formula  space group  system  lab value  theory  remark  result
Au3CsS2  P-3m1  -  -  DFT-PBEsol  -  electron effective mass m* 0.34 mₑ
wurtzite zinc monoselenide  -  +3% (0001) biaxial strain, out-of-plane dimension fixed  unstrained ZnSe (wurtzite, P63mc): band gap = 2.83 eV (300 K)  PBE0@PBE  -  calculated smallest valence-to-conduction band gap at the same k-point 2.640 eV
Ga4As3P  Cm  -1% biaxial strain in the (001) plane  -  r²SCAN+D3(BJ)  -  volume 21.7 A^3/atom
titanium trisulphide  P2_1/m  +1.5% (001) biaxial strain, out-of-plane dimension fixed  -  PBE+D3(BJ)  -  strain energy Es 3.582 meV atom⁻¹; direction-averaged in-plane stress σip (positive for tension) 2.328 GPa
Cu3AsSe3S  R3m  -  -  revPBE  -  volume 22.2 A^3/atom
tetrachlorostannane  C2/c  -  -  optB88-vdW  -  volume 26.9 A^3/atom
InTlP2  R3m  +2% (11-20) biaxial strain, out-of-plane dimension fixed  -  MACE-MPA-0+D3(BJ) (machine-learned potential)  without LO-TO splitting  highest phonon wavenumber at q = 0 (without LO–TO splitting) 305 cm-1
Hg3S2Se  Cc  -  -  DFT-r2SCAN  doubtful: it includes the strain energy of another functional's geometry  ΔHf -0.23 eV/atom
TiTa  P3m1  -  -  DFT-r2SCAN  -  volume 17.9 A^3/atom
Nb4AsP3  C2  -  -  DFT-PBE  doubtful  electronic density of states near the Fermi level (within about 0.2 eV) 0.119 states/eV per atom
LaIr2Si2  P4/nmm  -  band gap = 0 eV (a metal, no gap)  optB88-vdW  -  calculated electronic band gap 0.00 eV
CoCrRuSi  F-43m  -  -  MACE-MPA-0 (machine-learned potential)  -  compression modulus 219 GPa
Y2Sc3N5  I4/mmm  -  -  DFT-PBE  -  ΔHf -1.76 eV/atom
alpha-tin(II) oxide  P4/nmm  -2.25% (001) biaxial strain, out-of-plane dimension fixed  -  rev-vdW-DF2  -  electronic density of states near the Fermi level (within about 0.2 eV) 0.064 states/eV per atom
In2GeSiO7  Cm  +2.25% shear strain between [001] and [010]  -  DFT-PBEsol  -  electron effective mass m* 0.30 mₑ
wurtzite aluminium arsenide  -  -  AlAs (F-43m): volume = 22.67 Å³/atom (diffraction)  r²SCAN+D3(BJ)  -  volume 22.6 A^3/atom
NiPtCo6Fe6  P4mm  under 8 GPa pressure  -  DFT-PBE  -  volume 11.4 A^3/atom
TiSiC2  R3m  +1.6% uniaxial strain along [0001]  -  DFT-PBE  -  strain energy Es 2.955 meV atom⁻¹; tension-positive uniaxial stress 5.054 GPa
L12 GaFe3  -  +0.75% equibiaxial strain in (001)  unstrained GaFe3 (Pm-3m): volume = 12.45 Å³/atom (diffraction)  MACE-MPA-0 (machine-learned potential)  -  volume 12.3 A^3/atom
Cu2NCl  C2  -  -  DFT-PBEsol  -  volume 14.2 A^3/atom
Hg3SSe2  P-3m1  -  -  DFT (LDA)  -  ΔHf -0.15 eV/atom
Ti5SiC6  P31m  on the lattice of Sn5SiC6  -  DFT-HSE06  -  calculated smallest valence-to-conduction band gap at the same k-point 1.960 eV
rock salt chromium(III) nitride  -  -  ordered moment = 2.4 μB (for Cr, in the orthorhombic phase below the Néel point, by neutron diffraction)  DFT-PBE  not the ground state  electronic density of states near the Fermi level (within about 0.2 eV) 1.172 states/eV per atom; mean carrier speed at the Fermi energy 2.143 10⁵ m/s; spin polarization near EF 71.31 %; max. atomic spin moment ms 2.294 Bohr magnetons
Mn2PCl  P3m1  -  -  PET-OMat-S (machine-learned potential)  not the ground state; doubtful: it relaxed to a cell whose proportions differ from the given one's by over 8%  compression modulus 22 GPa
AlGaInN3  P3m1  -  -  DFT (LDA)  -  calculated electronic band gap 1.04 eV
Mn3BN3  P4/mmm  -  -  DFT-PBE  -  total magnetic moment per atom 1.18 μB/atom
Li2AuAsS4  P-42m  -  -  DFT-PBEsol  -  ΔHf -0.50 eV/atom
MoWSe2Te2  P3m1  -  -  optB88-vdW  doubtful  electron effective mass m* 0.60 mₑ
Cu5Li3O4  C2  -  -  MACE-MPA-0 (machine-learned potential)  without LO-TO splitting  highest phonon wavenumber at q = 0 (without LO–TO splitting) 718 cm-1
iron orthotantalate  F222  uniaxially strained by -0.8% along [100]  -  DFT-PBEsol  -  total magnetic moment per atom 0.00 μB/atom
SnGeSi2O8  Immm  +2% uniaxial strain along [100], other dimensions held  -  LAK  -  electron effective mass m* 0.31 mₑ
ZnCdSe2  P3m1  -  -  DFT-PBE  -  electron effective mass m* 0.07 mₑ